{"formula": "Mn5Ge2P", "sg": "Cmcm", "xc": "r²SCAN", "remark": "the magnetic order is undecided", "highest magnetic moment on any atom [μB]": 3.33, "net magnetization [T]": 1.61, "magnitude of the spin polarization at the Fermi level [%]": 11, "energetic preference for ferromagnetism over the lowest-lying alternative ordering [meV per magnetic atom]": 3}
{"formula": "CuAl2-type FeSn2", "measured": "ordered moment = 1.7 μB (for Fe, 5 K, magnetic structure in MAGNDATA)", "xc": "r²SCAN", "highest magnetic moment on any atom [μB]": 2.50, "net magnetization [T]": 0.00, "magnitude of the spin polarization at the Fermi level [%]": 0.0, "energetic preference for ferromagnetism over the lowest-lying alternative ordering [meV per magnetic atom]": -63.4}